DFT results

Task: estimate the Stillinger-Weber (force field) result for CdHgSeTe (space group P3m1) (-3% biaxial strain in the (0001) plane).
Answer: E_strained − E_unstrained 14.99 meV atom⁻¹ and average in-plane normal stress (+ tensile, − compressive) -2.590 GPa

Task: estimate the PBE+D3(BJ) result for arsenolamprite (As).
Answer: DOS within ~0.4 eV of E_F 0.123 states/eV per atom and highest zone-center phonon frequency of the computed cell 251.3 1/cm

Task: estimate the SevenNet-l3i5+D3(BJ) (machine-learned potential) result for GeO8Si2Sn (space group Pm) (+1.5% biaxial strain in the (001) plane).
Answer: V/N 9.5 Å3/atom

Task: estimate the DFT-PBEsol result for ordered Ge1.5Si1.5N4 (space group P-6) (+0.8% biaxial strain in the (0001) plane).
Answer: effective mass of electrons 0.36 m0

Task: estimate the DFT (LDA) result for ordered Ga0.5Al1.5O3 (space group R-3) (R-3 order with 50% unlike pairs).
Answer: computed band gap 4.41 eV
As measured, Ga0.5Al1.5O3 (alloy, R-3c) has a band gap of 7.88 eV (film, XPS energy-loss onset).

Q: What does DFT (LDA) give for InGaAsBi (space group R3m)?
A: The K_0 is 52 GPa.

Task: estimate the GW (G0W0@PBE) result for hexagonal GaP (+2% biaxial strain in the (0001) plane).
Answer: computed direct gap E_g,dir 1.520 eV
Experiment gives GaP (P63mc) a band gap of 2.19 eV (nanostructure, film, 10 K, photoluminescence excitation).

Q: What does DFT-PBE give for Ga3AlSb3As (space group Amm2) (+1.2% biaxial strain in the (001) plane)?
A: The E_strained − E_unstrained is 1.790 meV atom⁻¹ and the average in-plane normal stress (+ tensile, − compressive) is 0.902 GPa.

Task: estimate the DFT-PBEsol result for In (space group R-3m) (remark: without LO-TO splitting).
Answer: top zone-centre optical mode 97 1/cm

Task: estimate the PET-OMAD-S (machine-learned potential) result for Zr3P2S3 (space group P-62m).
Answer: V/N 19.1 Å3/atom

Task: estimate the AM05 result for L12 AuFe3.
Answer: computed band gap 0.00 eV

Q: What does MACE-MPA-0 (machine-learned potential) give for double perovskite AgCs2F6In (space group Fm-3m) (+3% uniaxial strain along [001])?
A: The E_strained − E_unstrained is 0.832 meV atom⁻¹ and the σ (uniaxial, tension positive) is 0.442 GPa.

Q: What does DFT-PBE give for a sheet of MoTaS4?
A: The WF is 5.94 eV.

Task: estimate the DFT-PBE result for Se6Sn5Zn (space group R3).
Answer: V/N 33.0 Å3/atom

Task: estimate the PET-OMat-S (machine-learned potential) result for HfNbSi4W2 (space group Pmm2).
Answer: min. optical phonon freq. at Γ (imag. as negative) 44.47 1/cm

Q: What does DFT (r2SCAN) give for CoO4Zn3 (space group Pm) (remark: doubtful: it includes the strain energy of another functional's geometry)?
A: The enthalpy of formation is -1.49 eV atom⁻¹.

Task: estimate the DFT-PBEsol result for orthorhombic InS (space group Pnnm).
Answer: computed direct gap E_g,dir 1.464 eV
In experiments on InS (Pnnm), the smallest direct gap is 2.58 eV (orthorhombic, single crystal, 10 K, optical absorption).

Q: What does SCAN give for O6Pb2RuTa (space group P4/mmm)?
A: The computed band gap is 0.00 eV.

Task: estimate the DFT-PBEsol result for ScVAs2 (space group R-3m) (+1.6% biaxial strain in the (0001) plane).
Answer: computed band gap 0.00 eV

Task: estimate the PBE+D3 result for ordered Mg0.5Hg0.5S (space group R3m) (-0.8% uniaxial strain along [11-20]).
Answer: V/N 24.3 Å3/atom

Q: What does hybrid DFT (HSE06) give for KLaO6Ti2 (space group P4/mmm) (+2.4% biaxial strain in the (001) plane, other dimensions held)?
A: The computed band gap is 3.15 eV.

Task: estimate the PET-OMat-S (machine-learned potential) result for AgCoCuTi (space group P4mm).
Answer: enthalpy of formation -0.05 eV atom⁻¹

Q: What does DFT-PBE give for NOTa (space group C2/m) (+1.6% uniaxial strain along [001]) (remark: doubtful)?
A: The directionally averaged hole effective mass (harmonic mean) is 1.134 m0.

Q: What does PET-OMat-S (machine-learned potential) give for CdHg2O6Zn3 (space group Cm) (-3% biaxial strain in the (100) plane)?
A: The E_strained − E_unstrained is 8.801 meV atom⁻¹ and the average in-plane normal stress (+ tensile, − compressive) is -3.128 GPa.